DFT results

compound, space group, method, cell volume per atom [Å^3/atom], lab value
B20 RuGe, "P213, No. 198", PET-MAD-S 1.6+D3(BJ) (machine-learned potential), 14.2, -
orthorhombic MnCoSi, "Pnma, No. 62", DFT-PBEsol, 11.4, volume 12.27 Å³/atom (diffraction)
tetragonal CuGaSe2, "P4/mmm, No. 123", SevenNet-0 (machine-learned potential), 18.8, "CuGaSe2 (I-42d): volume 21.76 Å³/atom (293 K, diffraction)"
monoclinic Al4Ga2PAs2Sb3, "Pm, No. 6", DFT-PBE, 26.2, -